Within DFT (PBE), a 2D sheet of AsI3 (arsenic triiodide) is found to have a conduction band minimum below the vacuum level of 4.05 eV.
TiPt2Se6 (space group P-3m1) was studied in GFN1-xTB (tight binding), where its mean atomic volume equals 18.7 A^3/atom.
MgZn5O6 (space group P3m1) (-1% uniaxial strain along [1-100]) was studied in DFT (r2SCAN), where its mean lateral strain ε_lat equals 0.376 %.
Within DFT (PBEsol), AgCrSnS4 (space group P2/m) is found to have a ΔEf of -0.45 eV per atom.
Within DFT (PBE), TaMo (space group Pm-3m) (+1.5% biaxial strain in the (111) plane, other dimensions held) is found to have a lowest Γ-point phonon frequency excluding acoustic modes (imaginary reported as negative) of 207.6 1/cm.
trigonal Mo2Se3Te (space group P3m1) (-1.5% uniaxial deformation along [11-20]) was studied in optB88-vdW, where its lowest Γ-point phonon frequency excluding acoustic modes (imaginary reported as negative) equals 19.37 1/cm.
Within SevenNet-l3i5 (machine-learned potential), trigonal BAlAsSb (space group P3m1) is found to have a ΔEf of 0.06 eV per atom.
tetragonal InGaN2 (space group P-4m2) (+1% uniaxial deformation along [100]) was studied in DFT (PBEsol), where its mean atomic volume equals 13.4 A^3/atom.
Within DFT (PBE), orthorhombic MgRu6As2P2 (space group Amm2) ((001) plane strained biaxially by +2%, remaining dimensions unchanged) is found to have a theoretical E_gap of 0.00 eV.
tetragonal Sr5Fe2MoO10 (space group I4/mmm) was studied in PBE+U, where its ΔEf equals -2.47 eV per atom.
orthorhombic GaSBr (space group Pmmn) was studied in revPBE+D3 (remark: doubtful), where its hole effective mass (harmonic mean over directions) equals 0.701 m₀.
Within GFN1-xTB (tight binding), a sheet of WMoS4 is found to have an average in-plane Young's modulus of the sheet of 95.44 N/m.
orthorhombic Ti2TaMoSe8 (space group Pmm2) was studied in rev-vdW-DF2, where its length of lattice vector a equals 3.426 Å, its unit-cell parameter b equals 12.71 Å, its unit-cell parameter c equals 5.941 Å, its ρ equals 6.447 g/cc, its mean NN distance equals 2.566 Å and its shortest Se–neighbor distance in the first coordination shell equals 2.561 Å.
Within AM05, L12 PdAu3 is found to have a bulk modulus B of 181 GPa.
Within revPBE+D3, tetragonal Zn2SSe (space group P-4m2) ((110) biaxial strain, ε = +2.4%) is found to have a mean atomic volume of 21.0 A^3/atom.
Within DFT (LDA), monoclinic YNbO4 (yttrium niobate) (space group P21/c) is found to have a theoretical smallest valence-to-conduction band gap at the same k-point of 2.091 eV. Experimentally, YNbO4 (C2/c) has a band gap of 4.1 eV (powder, absorption edge and luminescence excitation).